Calculated properties

At the r2SCAN level, Al5 La1 Ru2 (No. 71) shows a volume of 18.2 Å³/atom.

In the lab, C6H4AgN5 (P-1) shows a volume of 11.02 Å³/atom (298 K, diffraction). At the r2SCAN+rVV10 level, C6H4AgN5 (No. 2) shows a volume of 10.3 Å³/atom.

At the r2SCAN+rVV10 level, Ba3 Bi4 Pd4 (No. 71) shows a wavelength (dip in reflectance) of 500 nm and a reflectance (dip in reflectance) of 33 %.

According to r2SCAN shifted to the HSE06 gap, Cs1 F6 Li1 Rh1 (No. 149) has a refractive index at 589 nm (across c) of 1.62 and a refractive index at 589 nm (along c) of 1.57.

At the r2SCAN level, Al1 B1 C1 (No. 187) shows a shear modulus of 176 GPa, a Young's modulus of 400 GPa, a Poisson ratio of 0.14, a density of 2.88 g/cm³, a hydrostatic bulk modulus of 168 GPa and a universal anisotropy index of 0.90.

According to r2SCAN, Ba1 Ga1 Sn1 (No. 156) has a states at Fermi level with spin-orbit coupling of 0.43 per eV per atom.

At the r2SCAN level, orthorhombic Eu2TiO5 shows an elastic constant (C11) of 195 GPa, an elastic constant (C12) of 87.7 GPa, an elastic constant (C13) of 99.1 GPa, an elastic constant (C22) of 243 GPa, an elastic constant (C23) of 114 GPa and an elastic constant (C33) of 195 GPa.

According to r2SCAN shifted to the HSE06 gap, Sr2BiIn3O8 (R3m) has an onset of direct absorption at 1 per μm of 3.55 eV, a theoretical onset above band gap of 0.03 eV, an onset of direct absorption at 10 per μm of 4.09 eV, a direct absorption at 589 nm of 0.00 per μm and an efficiency of an ideal solar cell 0.5 μm thick by direct absorption of 1.0 %.

At the r2SCAN level, La2HTe2F (P-6m2) shows a mean Bader basin volume (La) of 21.2 Å³, a mean Bader basin volume (H) of 9.6 Å³, a mean Bader basin volume (Te) of 39.0 Å³ and a mean Bader basin volume (F) of 12.5 Å³.

According to r2SCAN, La3Ga3Ge (Imm2) has a formation energy of -0.80 eV/atom.

According to r2SCAN, half-Heusler MnNiSb (F-43m) has a mean Bader basin volume (Mn) of 12.8 Å³, a mean Bader basin volume (Ni) of 14.4 Å³ and a mean Bader basin volume (Sb) of 23.9 Å³.

At the r2SCAN+rVV10 level, MnGaAlSe4 (I-4) shows a field gradient Vzz (Mn) of 1.43 ×10²¹ V/m², a field gradient's asymmetry (Mn) of 0.00, a quadrupole coupling size (Mn) of 11.4 MHz, a highest NQR line (Mn) of 3.42 MHz, a field gradient Vzz (Ga) of 0.63 ×10²¹ V/m² and a field gradient's asymmetry (Ga) of 0.01.

Measurements on Al1 Co2 Pr2 (C2/c) find a volume of 20.27 Å³/atom (diffraction). At the r2SCAN level, Al1 Co2 Pr2 (No. 15) shows a volume of 20.7 Å³/atom.

According to r2SCAN+U, Ba3 Co4 O12 Sr1 (No. 6) has a hole mass (along b) of 1.8 m_e and a hole mass (along a) of 3.9 m_e.

According to r2SCAN, Ag1 Ca5 Zn4 (No. 123) has a nearest neighbours (Ca–Zn) of 3.16 Å and a nearest neighbours (Ca–Ag) of 3.20 Å.

At the r2SCAN level, Bi2 In1 S4 (No. 55) shows a quadrupole coupling size (In) of 26.5 MHz and a highest NQR line (In) of 4.42 MHz.